Simulation summary

LaFeGa₅ (P4/mmm)
functional: DFT (LDA)
remark: not the ground state; doubtful
V/N: 17.7 A^3/atom

4H-ZnS, -1% uniaxial deformation along [0001]
functional: DFT-r2SCAN
V/N: 19.5 A^3/atom
lab value: unstrained ZnS (4-layer polytype, P63mc): volume = 19.81 Å³/atom (diffraction)

Ba₂Ag (R-3m)
functional: DFT-PBEsol
V/N: 48.1 A^3/atom

InGa₅As₅Sb (P3m1)
functional: DFT-PBEsol
V/N: 24.5 A^3/atom

YWF6 (Fm-3m)
functional: r²SCAN+SOC
V/N: 18.7 A^3/atom

Ni₃PdSi₈ (Pm-3m)
functional: OFR2
V/N: 13.8 A^3/atom

Nb2TiMo (Fm-3m)
functional: DFT-PBEsol
V/N: 16.5 A^3/atom

1T-VSe₂ (P-3m1), (0001) plane strained biaxially by -0.8%
functional: rVV10
V/N: 20.6 A^3/atom

GaAl₃P₃Sb (R3m)
functional: DFT-HSE06
V/N: 22.5 A^3/atom

MgY₂Cu (P4/mmm)
functional: optB88-vdW
V/N: 24.0 A^3/atom

Sn₂SSe (Cm)
functional: PET-MAD-S 1.6 (machine-learned potential)
V/N: 26.8 A^3/atom

MgPb2SnSe4 (C2/m), at 1 GPa
functional: DFT (LDA)
V/N: 24.7 A^3/atom

TaNb₂Se₆H₃ (Cm)
functional: rVV10
V/N: 17.4 A^3/atom

Ba₃SrAsSe₂I (Pm)
functional: B3LYP
V/N: 39.1 A^3/atom

SrCaCl₄ (P4/mmm)
functional: rVV10
V/N: 26.7 A^3/atom

TlInF₂ (Imma)
functional: vdW-DF-cx
V/N: 20.7 A^3/atom

Al2BiSbTe4 (P2/m), at 2 GPa
functional: DFT (LDA)
V/N: 25.9 A^3/atom

HfZrS2Te2 (Cm)
functional: rVV10
V/N: 27.5 A^3/atom

BaPt4In (F-43m)
functional: DFT-HSE06
V/N: 19.6 A^3/atom

Cs₃TaS₂Se₂ (Fmm2), (001) plane strained biaxially by -2%
functional: DFT-HSE06
V/N: 39.0 A^3/atom

WMoRhPt (Pmmm)
functional: MACE-MPA-0 (machine-learned potential)
V/N: 15.2 A^3/atom

CsKPdH₂ (R3m)
functional: AM05
V/N: 29.1 A^3/atom

CuAl2-type Ta₂Ni, (100) plane strained biaxially by -1%
functional: EAM (force field)
V/N: 15.3 A^3/atom
lab value: unstrained Ta2Ni (I4/mcm): volume = 15.55 Å³/atom (diffraction)

GaAl₂N₃ (P3m1), -2% uniaxial deformation along [0001]
functional: DFT-r2SCAN
V/N: 10.6 A^3/atom